r2SCAN predicts that GaAg2SrSi [C2] has a DOS near E_F (about ±0.4 eV) of 0.369 states/eV per atom and a maximum zone-centre phonon frequency ω_max of the modelled cell of 250.7 cm⁻¹.

AM05 predicts that MnOsSi4 [P4/mmm] has a DOS near E_F (about ±0.4 eV) of 0.390 states/eV per atom.

OFR2 predicts that Mo2VS4 [C2/m] (remark: not the ground state) has a DOS near E_F (about ±0.4 eV) of 0.451 states/eV per atom, a spin polarisation of the electronic states near the Fermi level of 20.95 % and a maximum local spin moment of 2.077 μB.

Experimentally, AlFe (Pm-3m) has an ordered moment of 0 μB (for Fe). r²SCAN+SOC gives CsCl-type AlFe a DOS near E_F (about ±0.4 eV) of 1.035 states/eV per atom, a maximum local spin moment of 0.853 μB and a maximum magnitude of the site-projected orbital moment of 0.049 μB.

PBEsol gives SnCSi3 [Cm] a DOS near E_F (about ±0.4 eV) of 0.124 states/eV per atom, an isotropic shear modulus μ (Hill approximation) of 53.76 GPa, a Young's modulus E in the Hill approximation of 136.7 GPa, a maximum zone-centre phonon frequency ω_max of the modelled cell of 787.3 cm⁻¹, a Poisson's ratio (Hill) of 0.271 and an empirical-model Hv of 8.118 GPa.

HSE06 gives CaMgScAg3 [I4/mmm] a DOS near E_F (about ±0.4 eV) of 0.468 states/eV per atom and an excess enthalpy over a mechanical mixture of P4/mmm Ca2ScAg3 and P4/mmm Mg2ScAg3 of 14.24 meV per atom.

AM05 gives Al8Zr3Y [P3m1] a DOS near E_F (about ±0.4 eV) of 0.425 states/eV per atom.

GFN1-xTB (tight binding) gives W3S8O [Cmmm] (at 8 GPa) a DOS near E_F (about ±0.4 eV) of 0.404 states/eV per atom.

LDA predicts that AlHfSc2C [P4/mmm] has a DOS near E_F (about ±0.4 eV) of 0.405 states/eV per atom.

LDA gives Ta3AlC2 [P63/mmc] (+1.5% uniaxial strain along [0001], other dimensions held) a DOS near E_F (about ±0.4 eV) of 0.195 states/eV per atom.

PBEsol gives MoTiGe2Si2 [F222] a DOS near E_F (about ±0.4 eV) of 0.419 states/eV per atom and a maximum zone-centre phonon frequency ω_max of the modelled cell of 397.9 cm⁻¹.

vdW-DF3-opt2 gives ZnW2O4 [Fd-3m] (biaxially strained by -0.75% in the (111) plane) a DOS near E_F (about ±0.4 eV) of 0.400 states/eV per atom.

Experimentally, AlFe2B2 (Cmmm) has an ordered moment of 1.22 μB (for Fe, 5 K, SQUID saturation magnetization per Fe atom). r²SCAN+SOC predicts that AlFe2B2 MAB phase has a DOS near E_F (about ±0.4 eV) of 0.198 states/eV per atom, a maximum local spin moment of 1.601 μB and a maximum magnitude of the site-projected orbital moment of 0.012 μB.

r2SCAN gives NiMnO2 [Cmmm] (remark: doubtful) a DOS near E_F (about ±0.4 eV) of 0.421 states/eV per atom, a spin polarisation of the electronic states near the Fermi level of 24.80 %, a maximum zone-centre phonon frequency ω_max of the modelled cell of 514.9 cm⁻¹ and a maximum local spin moment of 4.310 μB.

r²SCAN+rVV10 predicts that WRuCo4Si4 [Cmmm] has a DOS near E_F (about ±0.4 eV) of 0.798 states/eV per atom.

r²SCAN-L predicts that HfHgLaSb3 [P2_1/m] has a DOS near E_F (about ±0.4 eV) of 0.362 states/eV per atom.